Calculated properties

[SevenNet-0 (machine-learned potential)] Ni4RhTa (space group No. 216), ε_biax = -1.5% in the (001) plane: energy relative to the unstrained cell = 4.122 meV/atom, mean in-plane stress, positive in tension = -3.691 GPa
[SCAN+rVV10] KLiMgTe2 (space group I-4m2): mean electron mass = 0.23 electron masses
[evGW0@r2SCAN] chalcopyrite CdSiP2, P = 0.5 GPa: calculated band gap = 1.92 eV [experimental value: CdSiP2 (I-42d) at ambient pressure: band gap = 2.2 eV]
[vdW-DF2] ordered Cd0.5Hg0.5Se0.5S0.25Te0.25 (space group No. 6): energy of formation = -0.29 eV per atom
[vdW-DF-C09] Pb2GeSi (space group I212121): density of states within about 0.4 eV of the Fermi level = 0.219 states/eV per atom
[Stillinger-Weber (force field)] ordered ZnS0.5Se0.25Te0.25 (space group No. 156) (remark: without LO-TO splitting): top optical phonon = 446 cm⁻¹
[vdW-DF3-opt2] rhombohedral graphite (C), ε_biax = -2.4% in the (0001) plane: energy relative to the unstrained cell = 42.61 meV/atom, mean in-plane stress, positive in tension = -34.12 GPa
[HSE06] cubic double perovskite TaErBa2O6: largest spin moment on one atom = 2.959 μB
[HSE06] La3Sb2Te (space group No. 164), same cell size and shape as Y3Sb2Te: calculated band gap = 0.00 eV
[HSE06] BaRa3O4 (space group No. 65), same cell size and shape as Ra3SrO4: calculated band gap = 2.96 eV
[r2SCAN+rVV10] VTiN (space group No. 129): energy of formation = -1.41 eV per atom
[GFN1-xTB (tight binding)] ordered InP0.875As0.125 (space group No. 216): bulk modulus = 66 GPa
[BLYP] Sn3Si5 (space group R3m), at 8 GPa: volume = 24.5 Å³ per atom
[r2SCAN+SOC] InPt5 (space group No. 189), ε_biax = +1.6% in the (0001) plane: density of states within about 0.2 eV of the Fermi level = 0.894 states/eV per atom, energy relative to the unstrained cell = 6.462 meV/atom, mean in-plane stress, positive in tension = 3.915 GPa
[HSE06] delafossite CuLaO2 (space group No. 166), ε_biax = -2.4% in the (0001) plane: lattice constant a = 3.743 Å, lattice constant c = 17.34 Å, density = 5.552 g/cm³, mean distance to the nearest neighbour = 1.962 Å, shortest distance from La to its first shell of neighbours = 2.415 Å, longest distance from La to its first shell of neighbours = 2.415 Å [experimental value: unstrained CuLaO2 (R-3m): a = 3.83, c = 17.1 Å (diffraction)]
[HSE06] Ga2Zn2ScSr (space group No. 164): density of states within about 0.2 eV of the Fermi level = 0.329 states/eV per atom